| Compound | Space group | System | Functional | Remark | Result | expt. |
|---|---|---|---|---|---|---|
| C₃Si₂Sn | P3m1 | - | LDA | - | density of electronic states g(E) within roughly 0.2 eV on either side of the Fermi level 0.245 states/eV per atom | - |
| Nb₃W | Immm | - | r2SCAN | - | density of electronic states g(E) within roughly 0.2 eV on either side of the Fermi level 1.018 states/eV per atom; ⟨v_F⟩ 4.982 10⁵ m/s | - |
| HgBe2Zn2STe4 | P1 | - | r2SCAN | - | formation enthalpy -0.49 eV/atom | - |
| double perovskite CrO₆SbSr₂ | C2/m | spins parallel | AM05+U | - | theoretical band gap 1.54 eV | - |
| F₆Rb₃Sb | R3 | +1% biaxial strain in the (0001) plane | HSE06 | - | conduction-band effective mass 1.86 mₑ | - |
| Rb2MoOCl5 | I4mm | - | PBEsol | - | hole eff. mass (directional harmonic avg.) 2.146 mₑ; highest spin magnetic moment among all atomic sites 0.807 μB | - |
| BMo | I4₁/amd | - | HSE06 | - | average volume per atom 10.1 Å3/atom | volume 10.23 Å³/atom (diffraction) |
| Co₈Ir | I4/mmm | at 16 GPa | r2SCAN | - | density of electronic states g(E) within roughly 0.2 eV on either side of the Fermi level 0.795 states/eV per atom; electron spin polarization in an energy window around E_F -69.35 %; highest spin magnetic moment among all atomic sites 1.950 μB | - |
| Cl₈OPSb | Pnma | at 1 GPa | PET-OMat-S+D3(BJ) (machine-learned potential) | - | average volume per atom 24.5 Å3/atom | Cl8OPSb (Pnma) at ambient pressure: volume 26.86 Å³/atom (diffraction) |
| CdPb₃S₂Se₂ | R3m | -2.25% biaxial strain in the (11-20) plane, other dimensions held | vdW-DF-cx | - | hole eff. mass (directional harmonic avg.) 0.229 mₑ; total energy per atom referenced to zero strain 11.86 meV/atom; mean in-plane stress (negative in compression) -3.425 GPa | - |
| BaFe₄O₇ | P6₃/m | +2.25% uniaxial strain along [1-100] | PBEsol | not the ground state; doubtful | total energy per atom referenced to zero strain 2.237 meV/atom; longitudinal stress in uniaxial tension (+) or compression (−) 2.649 GPa | - |
| AlKSe₂ | I4/mcm | -2.4% biaxial strain in the (001) plane | HSE06 | - | onset energy of strong light absorption (abs. coeff. 10/μm) 4.696 eV; optical reflectivity at a wavelength of 589 nm 14.55 %; refractive index n (λ = 589 nm) 2.233; k at 589 nm 0.000; refractive index n (λ = 193 nm) 2.553; k at 193 nm 1.538 | - |
| Cu₄IrTi | F4̄3m | - | PBEsol | - | density of electronic states g(E) within roughly 0.2 eV on either side of the Fermi level 0.786 states/eV per atom | - |
| Al₃Co₃Li₃Nb₂Ta | Cc | - | HISS | - | theoretical band gap 0.72 eV | - |
| Ir₂TaW₃ | Cmmm | - | r²SCAN+rVV10 | - | average volume per atom 15.5 Å3/atom | - |
| AlSe | Pnnm | - | evGW@r²SCAN | - | theoretical band gap 2.82 eV | - |